Calculated properties

Task: estimate the DFT-HSE06 result for Pd4CuAl3 (P4/mmm).
Answer: DOS near EF (about ±0.4 eV) 0.247 states/eV per atom

Q: What does rVV10 give for a Bi(Sn) center (site 1 of 2) in ZrSnS4 (P1) (site fraction 1/4)?
A: The DOS near EF (about ±0.4 eV) is 0.280 states/eV per atom.

Q: What does DFT-HSE06 give for MgScGa6 (P4/mmm)?
A: The DOS near EF (about ±0.4 eV) is 0.344 states/eV per atom.

Task: estimate the DFT-r2SCAN result for a Sn(Ga) center in Ti2Ga (I4/mmm) (site fraction 1/9).
Answer: DOS near EF (about ±0.4 eV) 0.714 states/eV per atom

Task: estimate the r2SCAN+rVV10 result for iron monoaluminide (Pm-3m).
Answer: DOS near EF (about ±0.4 eV) 1.026 states/eV per atom, spin polarization near the Fermi level -79.18 % and maximum local spin moment 0.870 Bohr magnetons
In the lab, it shows an ordered moment of 0 μB (for Fe).

Q: What does r2SCAN+SOC give for a Nb(Hf) center (next to 3 S and 3 Se) in Hf4S4SeTe3 (P3m1) (site fraction 1/12)?
A: The DOS near EF (about ±0.4 eV) is 0.327 states/eV per atom.

Q: What does DFT-r2SCAN give for LiTi3O6 (R3)?
A: The DOS near EF (about ±0.4 eV) is 0.364 states/eV per atom, the spin polarization near the Fermi level is 46.00 % and the maximum local spin moment is 0.337 Bohr magnetons.

Task: estimate the DFT-HSE06 result for a Cu(Rh) center in Ti5Rh3 (Im-3m) (site fraction 1/12).
Answer: DOS near EF (about ±0.4 eV) 0.804 states/eV per atom

Q: What does MS-PBEl give for TiPd2SiGe (I4mm)?
A: The DOS near EF (about ±0.4 eV) is 0.655 states/eV per atom.

Task: estimate the DFT-HSE06 result for Ag3In2GaSe6 (C2/m).
Answer: DOS near EF (about ±0.4 eV) 0.202 states/eV per atom

Task: estimate the AM05 result for a Mg(Zn) center in CrRu2Zn (P4/mmm) (12.5% Mg-doped).
Answer: DOS near EF (about ±0.4 eV) 0.895 states/eV per atom and maximum local spin moment 0.005 Bohr magnetons

Q: What does TPSS give for TiMo2Al8 (Cm)?
A: The DOS near EF (about ±0.4 eV) is 0.443 states/eV per atom.

Q: What does MVS give for UPd2Ga (Pnma)?
A: The DOS near EF (about ±0.4 eV) is 0.710 states/eV per atom, the spin polarization near the Fermi level is 39.04 % and the maximum local spin moment is 2.736 Bohr magnetons.

Task: estimate the r2SCAN+D3(BJ) result for a Bi(Te) center (site 1 of 5) in Hf3ZrSe3Te5 (P3m1) (site fraction 1/20).
Answer: DOS near EF (about ±0.4 eV) 0.181 states/eV per atom

Task: estimate the DFT-r2SCAN result for a neutral v(Ti) center (next to 6 Ga, 2 Ti and 4 Zn) in Ti5Zn2Ga5 (C2/m) (36-site supercell).
Answer: DOS near EF (about ±0.4 eV) 0.588 states/eV per atom

Q: What does DFT-r2SCAN give for Sb substituting for Ir in Ti3IrO (I4/mcm) (1 in 8)?
A: The DOS near EF (about ±0.4 eV) is 0.755 states/eV per atom.

Task: estimate the DFT-r2SCAN result for a Hf(Y) center (site 2 of 2) in Y3Pd12In (P4/mmm) (site fraction 1/6).
Answer: DOS near EF (about ±0.4 eV) 0.523 states/eV per atom

Q: What does DFT-HSE06 give for a N(S) center (site 2 of 3) in MgHf4S8 (C2/m) (site fraction 1/16)?
A: The DOS near EF (about ±0.4 eV) is 0.265 states/eV per atom.

Q: What does DFT-r2SCAN give for a neutral Ag(i) center in SrMg3Ag2 (P6/mmm) (36-site supercell)?
A: The DOS near EF (about ±0.4 eV) is 0.475 states/eV per atom.

Q: What does optB88-vdW give for a neutral v(Bi) center (site 1 of 2) in Ba8Bi5Se (I-4) (28-site supercell)?
A: The DOS near EF (about ±0.4 eV) is 0.126 states/eV per atom.

Task: estimate the DFT-HSE06 result for ordered FeGa0.5Al0.5 (Pm-3m).
Answer: DOS near EF (about ±0.4 eV) 0.270 states/eV per atom, spin polarization near the Fermi level -38.35 % and maximum local spin moment 2.715 Bohr magnetons

Q: What does DFT-r2SCAN give for Sc3ZnO (Pm-3m)?
A: The DOS near EF (about ±0.4 eV) is 0.438 states/eV per atom.

Task: estimate the DFT-r2SCAN result for a neutral vanadium antisite on the W site in VW4O12 (I4/mmm) (34-site supercell) (remark: doubtful).
Answer: DOS near EF (about ±0.4 eV) 0.244 states/eV per atom, spin polarization near the Fermi level 32.54 %, total spin moment per cell 6.392 Bohr magnetons and maximum local spin moment 1.877 Bohr magnetons

Task: estimate the DFT-r2SCAN result for a neutral Va(Au) center (site 2 of 2) in VPt12Au3 (P4/mmm) (32-site supercell).
Answer: DOS near EF (about ±0.4 eV) 1.004 states/eV per atom, spin polarization near the Fermi level 10.24 % and maximum local spin moment 1.470 Bohr magnetons

Q: What does DFT-HSE06 give for a neutral Te(S) center (site 3 of 3) in Mo2V2S3Te5 (P3m1) (36-site supercell) (remark: doubtful: the cells may be in different spin or electronic states, so their differences needn't come from the stated change)?
A: The DOS near EF (about ±0.4 eV) is 0.136 states/eV per atom, the spin polarization near the Fermi level is 4.77 %, the total spin moment per cell is 6.538 Bohr magnetons and the maximum local spin moment is 1.610 Bohr magnetons.

Q: What does DFT-PBEsol give for a neutral H interstitial in Rh2Ga2Ge (P-3m1) (30-atom cell)?
A: The DOS near EF (about ±0.4 eV) is 0.460 states/eV per atom.

Task: estimate the DFT-HSE06 result for a neutral La-on-Zr antisite in LaZrTaN3 (P21/m) (24-atom cell).
Answer: DOS near EF (about ±0.4 eV) 0.240 states/eV per atom

Task: estimate the TPSS result for an As(Sb) center in Zr6IrSb2 (P-62m) (25% As-doped).
Answer: DOS near EF (about ±0.4 eV) 0.806 states/eV per atom

Q: What does DFT-r2SCAN give for Nb substituting for Sc in ScNi2 (Fd-3m) (1 in 8)?
A: The DOS near EF (about ±0.4 eV) is 0.818 states/eV per atom.

Q: What does DFT-r2SCAN give for a Ga(B) center in Ca3Pd9B2Ge (P-3m1) (site fraction 1/4)?
A: The DOS near EF (about ±0.4 eV) is 0.314 states/eV per atom.

Q: What does DFT-r2SCAN give for Y4ZnN3 (P63/mmc)?
A: The DOS near EF (about ±0.4 eV) is 0.393 states/eV per atom.

Q: What does MS1 give for a neutral v(Hf) center (next to 6 N) in Hf8C3N3S2 (P-3m1) (48-site supercell)?
A: The DOS near EF (about ±0.4 eV) is 0.239 states/eV per atom.